First-principles data

formula  space group  system  lab value  method  remark  net spin moment [μ_B/atom]
monoclinic Bi2In2Co3  C2/m  -  -  DFT (r2SCAN)  -  0.52
tetragonal AlNi6Co  P4/mmm  -  -  DFT-PBE  -  0.57
monoclinic CoFeB2  P21/m  +2% [100] uniaxial strain  -  DFT-PBE  -  0.26
rhombohedral VTi3O6  R3  uniaxial [11-20] strain of +2.25%, laterally clamped  -  DFT-PBEsol  -  0.10
rhombohedral BiLa2FeO6  R-3  -  -  DFT (r2SCAN)  -  0.50
rhombohedral TiCdSnTe4  R3m  -  -  DFT (r2SCAN)  -  0.06
Mn5CdTe  P4/mmm  -  -  DFT (LDA)  -  0.00
Co3Ag  P-6m2  -  -  DFT-PBE  -  1.22
orthorhombic SnPtEu  Pnma  -  -  PBE+U  -  2.38
trigonal Sn2VS5Se  P3m1  uniaxial [1-100] strain of -2.4%, laterally clamped  -  rev-vdW-DF2  -  0.11
trigonal MoCrTaC3  P3m1  (0001) in-plane biaxial strain of -1%  -  DFT-PBE  -  0.26
Ru4Co  R-3m  +1.2% biaxial strain in the (0001) plane  -  DFT-PBE  -  0.32
Cu3Au-type MnPt3  -  -  saturation moment per atom 1.01 μB (Cu3Au type, 0 K, ordered state)  DFT (LDA)  -  1.03
orthorhombic Al6NiCoRu4  Cmmm  -  -  DFT (r2SCAN)  -  0.06
trigonal Al2Co  P-3m1  at 2 GPa  -  DFT-PBE  -  0.14
tetragonal PbAl2Mn2Si  P4mm  opposite spins on successive (110) layers  -  DFT (LDA)  -  0.01
Fe  Im-3m  started as Fmmm  saturation moment per atom 2.2 μB (bcc)  DFT (LDA)  -  2.00
Ni  Fm-3m  -  saturation moment per atom 0.616 μB  DFT-PBE  -  0.63
Co22TlC6  Fm-3m  -  -  DFT-PBE  -  0.88
Ca3Fe2MnO8  P21  -  -  DFT (r2SCAN)  -  0.00
cubic FeNaCs2F6  Fm-3m  -  -  LDA+U  -  0.50
K2CdCrF7  Imma  -  -  DFT (r2SCAN)  -  0.27
rhombohedral Fe4NiMgO8  R3m  (0001) in-plane biaxial strain of -2.4%  Fe4NiMgO8 (alloy, Fd-3m): saturation moment per atom 0.2132 μB (nanostructure, 5 K, SQUID saturation magnetization)  DFT-PBEsol  not the ground state; doubtful: a reported test of magnetic order or of stability may not show what is said of it  0.66
rhombohedral FeMnOS  R3m  -  -  DFT (LDA)  -  1.86
cubic CdCr4Sb3O12  Im-3  -  -  DFT (r2SCAN)  -  0.55
FeRuCS  -  free-standing 2D crystal  -  DFT-PBEsol  -  0.18
hexagonal FeInO3  P63/mmc  -  -  SCAN  -  0.96
alpha-manganese(II) telluride  P63/mmc  uniaxial [0001] strain of -4.5%, laterally clamped  -  DFT-PBE  -  0.00
cubic Fe3N4  Fd-3m  -  -  PBE+U  -  0.41
tetragonal NiFeVSi  I-4m2  at 8 GPa  -  DFT-PBE  -  0.00
orthorhombic V3TiO8  Pmmm  -  -  DFT-PBE  -  0.25
tetragonal CoFeMo4B4  P4/m  (110) in-plane biaxial strain of -2%  -  DFT (LDA)  -  0.19